Calculated properties

Formula & Space group & Case & Method & Result & observed \\
\hline
AlBP$_2$ & R3m, No. 160 & +2% uniaxial strain along [0001], other dimensions held & r2SCAN & E$_{strain}$ 5.538 meV per atom; σ$_{uniaxial}$ (tensile > 0) 5.573 GPa & - \\
Al$_2$O$_4$Zn spinel & - & -1% biaxial strain in the (110) plane & r2SCAN+D3(BJ)-ATM & volume per atom 9.2 A^3/atom & unstrained Al2O4Zn (Fd-3m): volume = 9.44 Å³/atom (diffraction) \\
FH$_5$K$_2$MgZn & I4mm, No. 107 & - & PBEsol & CBM effective mass 0.36 mₑ & - \\
HfMoNiSi$_2$ & I-4m2, No. 119 & on the lattice of HfCoNiSi2 & r2SCAN & N(E) within ~0.2 eV of E$_F$ 0.652 states/eV per atom & - \\
SnSi3 & P3m1 & - & AM05 & volume per atom 23.4 A^3/atom & - \\
ordered AlP$_{0.75}$Sb$_{0.25}$ & P3m1, No. 156 & - & r2SCAN & volume per atom 22.6 A^3/atom & - \\
CdO$_4$Sn$_3$ & Pmm2, No. 25 & - & rVV10 & volume per atom 18.3 A^3/atom & - \\
Cd$_2$MgTe$_3$ & P3m1, No. 156 & - & r2SCAN & lattice constant a 4.619 Å; lattice parameter c 22.57 Å; calculated density 5.031 g cm⁻³; mean NN distance 2.819 Å & - \\